Benchmark for BaCu2(AsO4)2 (P21/c)

Volume: calculated: r2SCAN 13.99 Å³/atom | experiment: 13.88 Å³/atom (diffraction)